* Cu1 Hf2 V3 (No. 166): DFT (PBEsol) ab-plane ρ × λ 9.600 10⁻¹⁶ Ω m², out-of-plane (c-axis) ρλ product 12.46 10⁻¹⁶ Ω m², Poisson's ratio from the Hill-averaged bulk and shear moduli 0.313, longitudinal acoustic velocity (polycrystalline average) 4.967 km/s, transverse sound velocity vt of the polycrystalline aggregate 2.591 km/s, ΘD (elastic) 346.9 K
* S3 Se3 Y4 (No. 26): PET-OMat-S (machine-learned potential) bulk elastic modulus 64 GPa
* Co1 La1 Si2 (No. 63): MS1 net magnetic moment μ 0.13 μ_B/atom
* Ge1 Si1 Sn2 (No. 115), -0.5% biaxial strain in the (001) plane: r2SCAN meta-GGA εzz (z normal to the (001) plane) 0.409 %
* C3 N1 Nb1 Ti3 (No. 38): OFR2 density of states N(E) averaged over approximately EF ± 0.2 eV 0.333 states/eV per atom
* Ca1 Cu2 In1 S4 (No. 121): PET-MAD-S 1.6 (machine-learned potential) bulk elastic modulus 58 GPa
* Mg1 Nb1 Ti1 (No. 44): DFT (PBEsol) density of states N(E) averaged over approximately EF ± 0.2 eV 0.652 states/eV per atom, ⟨vF⟩ 3.640 10⁵ m/s, G_VRH 51.10 GPa, Young's modulus (Voigt–Reuss–Hill average) 131.0 GPa, Drude plasma energy ħω_p averaged over directions 3.847 eV, bulk resistivity × MFP, directional mean 14.13 10⁻¹⁶ Ω m²
* Na2HgO2 (I4/mmm), -1% uniaxial strain along [100]: DFT (PBEsol) average volume per atom 15.3 Å³/atom [experimental value: unstrained Na2HgO2 (I4/mmm): volume 15.58 Å³/atom (diffraction)]
* Cu4 Si2 Ti3 (No. 189): HSE06 hybrid DFT formation energy per atom -0.41 eV atom⁻¹
* Pd5 Se2 Sn1 (No. 139), -1.5% biaxial strain in the (001) plane: r2SCAN+D3(BJ)-ATM density of states N(E) averaged over approximately EF ± 0.2 eV 0.359 states/eV per atom, strain energy per atom 3.807 meV per atom, average in-plane stress (tensile positive) -2.451 GPa
* Au2 Ca1 Mg1 Si1 (No. 119): DFT (PBEsol) (remark: without LO-TO splitting) highest phonon wavenumber at q = 0 (without LO–TO splitting) 295 cm⁻¹
* C1 Ga2 O1 (No. 122): DFT (PBEsol) lowest ω_opt(Γ) (< 0 if imaginary) 143.2 cm⁻¹
* Lu2GeMoO8 (I-4): DFT (PBEsol) (remark: doubtful) directional harmonic mean hole mass ⟨1/mh*⟩⁻¹ 3.432 m_0
* Ir1 Ti2 (No. 139): PBEsol+DMFT maximum dynamically screened moment of a d shell in the paramagnetic state 0.072 Bohr magnetons, instantaneous d-shell moment (maximum over sites) 1.616 Bohr magnetons, m*/m_band 1.114
* RhCu3 (Pmm2): PET-MAD-S 1.6 (machine-learned potential) average volume per atom 12.2 Å³/atom
* Cu1 In2 La1 Si1 (No. 44): DFT-LDA density of states N(E) averaged over approximately EF ± 0.2 eV 0.512 states/eV per atom